[r2SCAN+rVV10] monoclinic Y₆Sb₂PTe₃ (C2/m): nearest neighbours (Y–P) = 2.75 Å, nearest neighbours (Y–Sb) = 3.00 Å, nearest neighbours (Y–Te) = 3.06 Å
[r2SCAN+rVV10] monoclinic Y₃HfSb₄ (P2/c): nearest neighbours (Hf–Sb) = 2.95 Å, nearest neighbours (Y–Sb) = 3.03 Å
[DFT (r2SCAN)] orthorhombic Ti₂FeRh₅ (Pbam): volume = 13.9 Å³/atom
[r2SCAN+rVV10] cubic Cs₄Pa₃PuS₁₂ (Im3̄m): energy above hull = 42 meV/atom, cohesive energy = 4.96 eV/atom, density = 5.32 g/cm³
[DFT (r2SCAN)] rhombohedral Mo₂C (molybdenum hemicarbide) (R3̄m): volume = 12.4 Å³/atom
[DFT (r2SCAN)] cubic Nb₆MnAl (Pm3̄): shear modulus = 88.7 GPa, Young's modulus = 225 GPa, Poisson ratio = 0.27, density = 7.69 g/cm³, hydrostatic bulk modulus = 160 GPa, universal anisotropy index = 0.15
[DFT (r2SCAN)] orthorhombic BaPd₅As₃ (Cmcm): permittivity at 633 nm (ε1) = -3.4, permittivity at 633 nm (ε2) = 19
[DFT (r2SCAN)] monoclinic Mo₂Co₃Rh₃ (Pm): bulk modulus = 249 GPa
[DFT (r2SCAN)] KBiO2 (C2/c): electron mass (at 7° from a) = 0.45 m_e, electron mass (along b) = 0.51 m_e, electron mass (at 7° from the normal to the ab plane) = 1.4 m_e
[DFT (r2SCAN)] tetragonal CuAgIn₄ (I4/mcm): states at the Fermi level = 0.33 per eV per atom
[r2SCAN+rVV10 shifted to the HSE06 gap] trigonal KLaAg₂Sb₂ (P3̄m1): refractive index at 589 nm (across c) = 5.24, refractive index at 589 nm (along c) = 3.53
[DFT (r2SCAN)] Y2Zn5Ge (Cmcm): reflectance (450 nm) = 51 %, reflectance (550 nm) = 51 %, reflectance (633 nm) = 55 %, reflectance (650 nm) = 56 %
[DFT (r2SCAN)] triclinic MnPd₄Pt₂ (P1): sizes of spin moments (with spin-orbit coupling, Mn) = 4.17 μB, sizes of spin moments (with spin-orbit coupling, Pt) = 0.08 μB
[DFT (r2SCAN)] orthorhombic La₂Ni₂Ga (Immm): field gradient Vzz (La) = 8.67 ×10²¹ V/m², field gradient's asymmetry (La) = 0.34, quadrupole coupling size (La) = 43.2 MHz, highest NQR line (La) = 9.14 MHz, field gradient Vzz (Ni) = 6.46 ×10²¹ V/m², field gradient's asymmetry (Ni) = 0.05
[r2SCAN+rVV10] triclinic TeSe₂ (P1): gap slope with pressure = -56.6 meV/GPa, theoretical gap slope with log volume = 1.01 eV, theoretical least direct gap slope with log volume = 0.64 eV, hydrostatic bulk modulus = 17.9 GPa
[r2SCAN+U] CuWO4 (P21/c): volume = 11.0 Å³/atom [measured: CuWO4 (P-1): volume 11.10 Å³/atom (diffraction)]
[r2SCAN+rVV10 shifted to the HSE06 gap] K2Ag2GeSe4 (Fddd): refractive index at 589 nm (along a) = 2.62, refractive index at 589 nm (along b) = 2.60, refractive index at 589 nm (along c) = 2.84
[DFT (r2SCAN)] tetragonal Ti₂FePdSb₂ (I4̄2d): mean Bader basin volume (Ti) = 11.4 Å³, mean Bader basin volume (Fe) = 15.6 Å³, mean Bader basin volume (Pd) = 21.2 Å³, mean Bader basin volume (Sb) = 25.2 Å³
[r2SCAN+rVV10] monoclinic InPaBr₆ (C2/m): electrons per atom (filled shells, Br 4p) = 5.2, band centre from the valence band top (filled shells, Br 4p) = -2.17 eV
[DFT (r2SCAN)] monoclinic LaPt₃Al₆ (P2₁/m): states at Fermi level with spin-orbit coupling = 0.36 per eV per atom, cohesive energy with spin-orbit coupling = 5.05 eV/atom
[DFT (r2SCAN)] tetragonal LaGa₂ (I4₁/amd): shear modulus = 52.7 GPa, Young's modulus = 128 GPa, Poisson ratio = 0.21, density = 6.48 g/cm³, hydrostatic bulk modulus = 73.2 GPa, universal anisotropy index = 0.31
[DFT (r2SCAN)] orthorhombic CePd₂In₄ (Pnma): formation energy = -0.66 eV/atom
[DFT (r2SCAN)] monoclinic Zn₂MnS₃ (Cc): theoretical band gap = 2.70 eV
[r2SCAN+rVV10] N3S3F3 (R-3): electrons per atom (filled shells, N 2p) = 3.7, band centre from the valence band top (filled shells, N 2p) = -2.27 eV, electrons per atom (filled shells, S 3p) = 2.3, band centre from the valence band top (filled shells, S 3p) = -4.66 eV, electrons per atom (filled shells, F 2p) = 5.3, band centre from the valence band top (filled shells, F 2p) = -4.45 eV